Computed values

| crystal | symmetry | system | theory | remark | result | observed |
|---|---|---|---|---|---|---|
| AISe | - | (11-20)-oriented slab, about 9 Å thick (on the ordered crystal's own axes), with Te for the outermost Se | DFT-PBEsol | - | mean nearest-neighbour (NN) spacing 2.585 Å; vertical distance between the top and bottom atoms 7.988 Å; nearest-neighbour distance from a substitution site to the rest of the slab 2.654 Å | - |
| NiRh$_4$La$_2$As$_3$ | C222 | substitutional Au on the Rh site ($\mathrm{Au_{Rh}}$) (site 2 of 3), 1 in 12 | DFT-PBEsol | doubtful: it relaxed to a cell whose proportions differ from the given one's by over 8% | D(E) averaged from about 0.4 eV below to about 0.4 eV above E$_F$ 0.810 states/eV per atom; spin polarization around the Fermi energy -6.68 %; cell spin magnetic moment 1.403 μB; maximum spin magnetic moment on a single atom 0.313 μB | - |
| HfBa$_2$Se$_4$ | P2$_1$/m | - | DFT-PBEsol | - | computed band gap 1.9 eV | - |
| Nb$_3$B$_2$ | P4/mbm | substitutional Ga on the Nb site ($\mathrm{Ga_{Nb}}$) (12-fold site), 1 in 18 | DFT (r2SCAN) | - | D(E) averaged from about 0.4 eV below to about 0.4 eV above E$_F$ 0.320 states/eV per atom | - |
| CoSb2-type iridium dinitride | - | (001) slab, 6.9 Å film | hybrid DFT (HSE06) | doubtful: the k-mesh, or the interpolation on it, may be too coarse | work function 5.3 eV | - |
| CoNi5Si6 | Pmm2 | neutral Ni-on-Co antisite, 48-atom cell, from the pure elements | DFT (r2SCAN) | - | formation energy E$_f$ -0.2 eV | - |
| PbCGe2Si6 | Cm | - | PET-MAD-S 1.6 (machine-learned potential) | - | transverse sound velocity v$_t$ of the polycrystalline aggregate 3.395 km/s; Debye temperature from elastic constants 415.1 K | - |
| Ag$_2$GeS$_3$ | Cmc2$_1$ | substitutional In on the Ge site ($\mathrm{In_{Ge}}$), 1 in 6 | DFT-PBEsol | - | computed largest gap near E$_F$ 0.365 eV; computed energy of the lowest unoccupied state relative to the highest occupied state 0.000 eV | undoped Ag2GeS3 (Cmc21): band gap 2.04 eV (powder, UV-vis diffuse reflectance) |
| Ga$_3$PtY$_3$ | P-1 | substitutional Zn on the Ga site ($\mathrm{Zn_{Ga}}$) (next to 1 Ga and 3 Pt), 1 in 12 | optB88-vdW | doubtful: it includes the strain energy of another functional's geometry | ΔE$_{sub}$ 0.5 eV | - |
| Al$_2$Cu$_3$ | R-3m | (10-11) slab, 4.7 Å film | DFT (r2SCAN) | - | surface energy σ 1.5 J m-2 | - |
| Zn$_3$Hg$_3$SeS$_3$Te$_2$ | Cm | - | vdW-DF-C09 | doubtful: it includes the strain energy of another functional's geometry | energy relative to the composition-weighted average of Hg$_3$Zn$_3$Se$_4$Te$_2$ and Hg$_3$Zn$_3$S$_4$Te$_2$ in their Cm forms -0.337 meV per atom | - |
| ordered Na$_{0.5}$Li$_{0.5}$RuO$_2$ | Fdd2 | - | OFR2 | - | D(E) averaged from about 0.4 eV below to about 0.4 eV above E$_F$ 0.507 states/eV per atom | - |